Computed values

* rhombohedral GeGa2Te4 (No. 166), uniaxial [0001] strain of +1.5%: rev-vdW-DF2 near-Fermi-level density of states (DOS, window half-width ≈ 0.2 eV) 0.398 states/eV per atom, strain energy 0.171 meV/atom, applied uniaxial stress (σ > 0 for tension) 0.360 GPa
* tetragonal TiTaNbC3 (No. 107): r²SCAN near-Fermi-level density of states (DOS, window half-width ≈ 0.2 eV) 0.315 states/eV per atom
* trigonal titanium disulfide (TiS2) (No. 164), ε_biax = -3% in the (0001) plane: GFN1-xTB (tight binding) (remark: doubtful: it relaxed to a cell whose proportions differ from the given one's by over 8%) cell volume per atom 17 Å³ per atom [experiment: unstrained TiS2 (P-3m1): volume 18.96 Å³/atom (diffraction)]
* monoclinic Cs2K2Co2O5 (No. 14): PBE+U net magnetization 0.0 μB per atom
* hexagonal ScGa3C3 (No. 194): HSE06 calculated smallest valence-to-conduction band gap at the same k-point 2.425 eV
* rhombohedral CdZnSeTe (No. 160): PBEsol softest optical mode frequency at q = 0 (negative if unstable) 38.10 cm⁻¹
* In5B3N8 (Cmm2): PET-MAD-S 1.6 (machine-learned potential) softest optical mode frequency at q = 0 (negative if unstable) -298.8 cm⁻¹
* GeSc4Te7 (P-3m1): LDA effective mass of electrons 0.60 m0
* YInTe2Cl2, nanosheet: PBEsol (remark: doubtful) ionization potential (IP) 5.8 eV
* orthorhombic NbWMo2S8 (No. 44): r2SCAN+D3(BJ) near-Fermi-level density of states (DOS, window half-width ≈ 0.4 eV) 0.211 states/eV per atom
* monoclinic MgHgW2O8 (No. 3): PBE m_h* (harmonic average over directions) 2.057 m0
* rhombohedral sodium bismuth sulfide (NaBiS2) (No. 166), ε_biax = -1.6% in the (0001) plane: PBEsol ε_s 34
* FeB-type zirconium monosilicide, ε_biax = +1.5% in the (001) plane: r²SCAN cell volume per atom 18 Å³ per atom [experiment: unstrained ZrSi (Pnma): volume 17.41 Å³/atom (diffraction)]
* hexagonal TaHfS2Se2 (No. 187): LDA near-Fermi-level density of states (DOS, window half-width ≈ 0.2 eV) 0.550 states/eV per atom
* Y2GaAlN4 (P3m1), at 3 GPa: PBE calculated smallest valence-to-conduction band gap at the same k-point 1.668 eV
* YSc3GaN5 (R3m): PET-MAD-S 1.6 (machine-learned potential) bulk elastic modulus 191 GPa
* tetragonal Ga2PSb (No. 115): PBE (remark: doubtful) single-crystal elastic constant C44 42.05 GPa, ν_VRH 0.250, empirically estimated Vickers hardness 5.027 GPa, longitudinal sound speed in the polycrystalline material 4.554 km/s, transverse sound velocity v_t of the polycrystalline aggregate 2.628 km/s, Debye temperature derived from elastic moduli 296.4 K
* trigonal AlB5N6 (No. 156), uniaxial [1-100] strain of +1%: PBE mean ε_trans -0.122 %
* rhombohedral HfSi5N8 (No. 166): PET-OMat-S (machine-learned potential) cell volume per atom 9 Å³ per atom
* tetragonal Fe5Rh4Ir (No. 83): AM05 (remark: doubtful: it includes the strain energy of another functional's geometry) ΔE_f 0.1 eV per atom
* tetragonal Sr2ZrSnO6 (No. 87), ε_biax = -1% in the (110) plane: PBEsol cell volume per atom 13 Å³ per atom
* AgCuAl (P3m1), at 9 GPa: EAM (force field) cell volume per atom 14 Å³ per atom
* monoclinic HfZr2TiN4 (No. 8): SevenNet-l3i5 (machine-learned potential) bulk elastic modulus 257 GPa
* lime (calcium oxide), ε_biax = +2% in the (001) plane: r2SCAN+D3(BJ)-ATM softest optical mode frequency at q = 0 (negative if unstable) 242.0 cm⁻¹, average ε_∞ 3.512 [experiment: unstrained CaO (Fm-3m): electronic permittivity 3.28 (square of refractive index)]
* rhombohedral SiGe (No. 160), ε_biax = +1% in the (11-20) plane: r²SCAN calculated band gap 0.6 eV [experiment: Si0.5Ge0.5 (alloy, amorphous): optical gap 1.45 eV (film, hydrogenated a-Si,Ge:H, about 50 at.% Ge, glow discharge, Tauc plot)]
* orthorhombic Zr2VRu3Si3 (No. 38), ε_biax = +2% in the (001) plane: PBEsol maximum distance from V to its first-shell neighbors 3.046 angstrom, strain perpendicular to the (001) plane -1.567 %
* monoclinic Ru2PtNiAl4 (No. 6): PBEsol calculated band gap 0.0 eV
* orthorhombic FeCoNi2B2 (No. 42), under +0.75% shear between [100] and [010]: PBE mean distance to the closest neighbouring atom 2.127 angstrom, minimum distance from B to its nearest neighbors 2.103 angstrom, maximum distance from B to its first-shell neighbors 2.170 angstrom
* trigonal Zn2SeTe (No. 156): PBEsol+U effective mass of electrons 0.09 m0
* monoclinic Mg2GeSiN4 (No. 4), ε_biax = -1% in the (010) plane: PBE0@PBE calculated smallest valence-to-conduction band gap at the same k-point 5.836 eV
* TbNiSi (Pnma): PBE cell volume per atom 17 Å³ per atom
* monoclinic GeSSe (No. 7): TPSS (remark: doubtful: it includes the strain energy of another functional's geometry) ΔE_f -0.3 eV per atom